When AlGa2Te3 (space group C2/m) is calculated with r²SCAN+D3(BJ), the volume is 30.8 Å³/atom.
When Ti8V3CrIr4 (space group Pm-3m) is calculated with MACE-MPA-0 (machine-learned potential), the volume is 14.5 Å³/atom.
We ran r2SCAN on cadmoselite (cadmium selenide) and found that its volume is 28.9 Å³/atom. Experimentally, it has a volume of 28.05 Å³/atom (diffraction).
We ran PET-OMat-S (machine-learned potential) on MoHfO4 (space group I41/amd) and found that its volume is 10.7 Å³/atom.